DFT results

Task: estimate the AM05 result for WN (space group P63/mmc).
Answer: density of states within about 0.2 eV of the Fermi level 0.306 states/eV per atom

Q: What does GGA-PBEsol give for Mn2PtPd5 (space group P4/mmm) (-0.8% biaxial strain in the (110) plane)?
A: The strain normal to the (110) plane is 0.731 %.

Task: estimate the PET-MAD-S 1.6 (machine-learned potential) result for Ga6SbPS4 (space group C2/m, No. 12).
Answer: lowest optical phonon at the zone centre (negative if imaginary) -37.28 cm⁻¹

Task: estimate the r2SCAN+rVV10 result for TiSnTe4 (space group P2/m) (at 4 GPa).
Answer: density of states within about 0.2 eV of the Fermi level 0.442 states/eV per atom

When unstrained CsI (Pm-3m) is measured, the highest zone-centre phonon is 63.7 cm⁻¹ (give or take 1.7).
Q: What does PBE+D3(BJ)+SOC give for NaCl-type CsI ((001) in-plane biaxial strain of -3%) (remark: without LO-TO splitting)?
A: The highest zone-center phonon is 80 cm-1.

Q: What does GGA-PBE give for InSbS4 (space group Cmmm, No. 65)?
A: The formation energy is -0.08 eV/atom.

In experiments on Ag (Fm-3m), the plasma energy is 9.17 eV (Drude fit to measured dielectric function).
Q: What does GGA-PBE give for Ag (space group Fm-3m, No. 225)?
A: The density of states within about 0.2 eV of the Fermi level is 0.275 states/eV per atom, the mean Fermi velocity is 13.92 10⁵ m/s, the Drude plasma energy (mean over directions) is 8.991 eV and the resistivity times mean free path, ρλ (mean over directions) is 8.670 10⁻¹⁶ Ω m².

Task: estimate the PET-OMAD-S (machine-learned potential) result for Pt2NaS3 (space group R-3m, No. 166).
Answer: elastic constant C44 8.83 GPa, Poisson's ratio (Hill average) 0.301, longitudinal speed of sound in a polycrystal 2.894 km/s, transverse speed of sound in a polycrystal 1.545 km/s and elastic Debye temperature 188.7 K

Task: estimate the GGA-PBEsol result for RuZrN2 (space group R-3m, No. 166) (sheared by +3.6% between the [0001] and [1-100] axes).
Answer: lowest optical phonon at the zone centre (negative if imaginary) 119.2 cm⁻¹

Q: What does r²SCAN give for NbRuN (space group P3m1, No. 156)?
A: The calculated band gap is 0.00 eV.

Task: estimate the MACE-MPA-0 (machine-learned potential) result for MoHfZrSi6 (space group P2, No. 3).
Answer: volume 15.3 Å³/atom

Q: What does PET-OMat-S (machine-learned potential) give for Hg5S3Se2 (space group Cm)?
A: The formation energy is -0.15 eV/atom.

Task: estimate the GGA-PBEsol result for Ru3VZr2Si3 (space group Amm2, No. 38) ((001) in-plane biaxial strain of -1%).
Answer: lattice constant a 3.598 Å, lattice constant b 11.00 Å, lattice constant c 6.676 Å, density 7.806 g/cm³, mean distance to the nearest neighbour 2.501 Å and shortest distance from V to its first shell of neighbours 2.532 Å

Task: estimate the GGA-PBE result for Pb2ZrTiO6 (space group P4/mmm) (remark: doubtful).
Answer: electron effective mass 0.80 m_e

Task: estimate the HSE result for Cd2HgSe3 (space group I-4m2).
Answer: calculated band gap 0.62 eV

Q: What does GGA-PBEsol give for Ga6N5P (space group Cm, No. 8) ((001) in-plane biaxial strain of +1.5%)?
A: The longest distance from N to its first shell of neighbours is 2.039 Å and the strain normal to the (001) plane is -1.122 %.

Task: estimate the r2SCAN+SOC result for Sn5Ge4Pb (space group R3m, No. 160).
Answer: density of states within about 0.2 eV of the Fermi level 0.112 states/eV per atom

Task: estimate the revTPSS result for TaN (space group P-62m, No. 189).
Answer: density of states within about 0.2 eV of the Fermi level 0.095 states/eV per atom

Q: What does GGA-PBEsol give for β′-CdAg?
A: The bulk modulus is 98 GPa.

Task: estimate the GGA-PBEsol result for NbSi2CGe2 (space group P3m1).
Answer: density 5.502 g/cm³, mean distance to the nearest neighbour 2.193 Å, lattice constant a 3.074 Å, lattice constant c 11.30 Å and mean distance from the Nb site to its 4 nearest neighbours 2.653 Å

Q: What does MACE-MPA-0 (machine-learned potential) give for PbNbSr2O6 (space group P4/mmm, No. 123) (remark: without LO-TO splitting)?
A: The highest zone-center phonon is 620 cm-1.

Q: What does GFN1-xTB (tight binding) give for CuPt-ordered In2PAs (space group R3m) (+1% uniaxial strain along [0001])?
A: The lowest optical phonon at the zone centre (negative if imaginary) is 30.45 cm⁻¹.

Task: estimate the WC result for TiVO4 (space group P21/c).
Answer: largest spin moment on one atom 0.703 μB

Q: What does GGA-PBE give for Cd3BaTe4 (space group Pm-3m, No. 221)?
A: The shear modulus (Hill average) is 11.75 GPa, the Young's modulus (Hill average) is 31.70 GPa, the elastic constant C11 is 62.43 GPa, the elastic constant C12 is 21.26 GPa and the elastic constant C44 is 7.93 GPa.